[r2SCANh] ScGa₁₁Al₄P₁₆ (I4̄2m): calculated band gap = 2.2 eV
[HSE06] La₆WO₁₂ (R3̄): calculated band gap = 4.7 eV
[G0W0 with spin-orbit coupling] InSiSe3 (P-31m): calculated band gap = 1.7 eV
[HSE06] Cu₂ZnGeTe₂Se₂ (C2): calculated band gap = 0.8 eV
[HSE06] Mg₁₆TaNb₃₁O₉₆ (P1): calculated band gap = 5.2 eV
[an optimally tuned hybrid with spin-orbit coupling] Lu₄(Te₄O₁₀)(SO₄)₄ (P1̄): calculated band gap = 6.3 eV
[HSEsol] Pb7AuSn8Te16 (Cm), no spin: calculated band gap = 0.0 eV
[DD-r2SCANH with spin-orbit coupling] SbSe₂ (C2/m): calculated band gap = 1.2 eV
[HSE06] Cu₂SnSe₂S (Cc): calculated band gap = 0.3 eV
[HSE06] P-AuBr: calculated band gap = 2.5 eV
[r2SCAN+rVV10] Ca₆Zn₂O (P2₁/c): calculated band gap = 0.0 eV
[DD-RSH-CAM with spin-orbit coupling] Ga₈As₇P (F4̄3m): calculated band gap = 1.5 eV
[HSE06] ZrNCl (R-3m): calculated band gap = 2.7 eV [observed: band gap = 2.5 eV]
[an optimally tuned hybrid with spin-orbit coupling] Ba₂(O₂)F₂ (C2/m): calculated band gap = 6.7 eV
[r2SCAN] YCuAs₂ (P4/nmm), spin-unpolarized: calculated band gap = 0.0 eV
[LDA] Sr₃AlSb₃ (Cmce): calculated band gap = 0.4 eV [observed: band gap = 0.7 eV]
[an optimally tuned hybrid with spin-orbit coupling] GaAl₂P₃ (Cc): calculated band gap = 2.5 eV
[HSE06+D3] CuHgInTe₃ (Cm): calculated band gap = 0.7 eV
[G0W0 with spin-orbit coupling] Ag₂ZnIn₂S₅ (C222₁): calculated band gap = 1.7 eV
[r2SCAN] HfTi3O8 (P-1): calculated band gap = 2.9 eV
[HSE06] Y₃O₄Br (Cmcm): calculated band gap = 5.8 eV
[G0W0 with spin-orbit coupling] BaBS₃ (P2₁/c): calculated band gap = 4.3 eV
[HSE06] GeAs₂Se₄ (Cm): calculated band gap = 0.7 eV
[HSE06+D3] Li2HgSnTe4 (I-42m): calculated band gap = 1.3 eV